Simulation summary

hybrid DFT (HSE06) run on TaIrGe in F-43m finished: computed electronic band gap = 1.6 eV [measured: band gap 1.64 eV (cubic half-Heusler (LiAlSi-type), ceramic, 300 K, UV-vis diffuse reflectance)]
DFT (r2SCAN) run on hexagonal Mn4GaC2As in P-6m2, No. 187 finished: magnetization M = 1.2 Bohr magnetons per atom
hybrid DFT (HSE06) run on trigonal MgCd5S4Te2 in P3m1, No. 156 finished: electron effective mass = 0.16 m0
DFT (r2SCAN) run on monoclinic HfNbCoGe2 in C2/m, No. 12 finished: DOS near E_F (about ±0.2 eV) = 0.467 states/eV per atom
DFT (LDA) run on orthorhombic SrS3 in Aea2, No. 41, +2.4% equibiaxial strain in (001), other strain components zero finished: direction-averaged hole mass m_h (harmonic mean) = 0.618 m0, E(ε) − E(0) = 8.075 meV atom⁻¹, direction-averaged in-plane stress σ_ip (positive for tension) = 2.199 GPa
DFT-PBEsol run on monoclinic LiNiO2 in C2/c, No. 15 finished: computed electronic band gap = 0.0 eV [measured: LiNiO2 (R-3m): band gap 0.4 eV (powder)]
DFT-PBEsol run on hexagonal Mg3N2 in P63/mmc, No. 194 finished: a = 3.460 Å, lattice constant c = 12.12 Å, theoretical density = 2.667 g/cm3, average nearest-neighbor distance ⟨d_NN⟩ = 2.069 Å [measured: Mg3N2 (body-centred cubic, Ia-3): density 2.71 g/cm³]
SCAN+rVV10 run on hexagonal TiN in P-6m2, No. 187 finished: DOS near E_F (about ±0.4 eV) = 0.414 states/eV per atom, spin polarization near E_F = 38.50 %, largest single-site spin moment (m_max) = 0.632 Bohr magnetons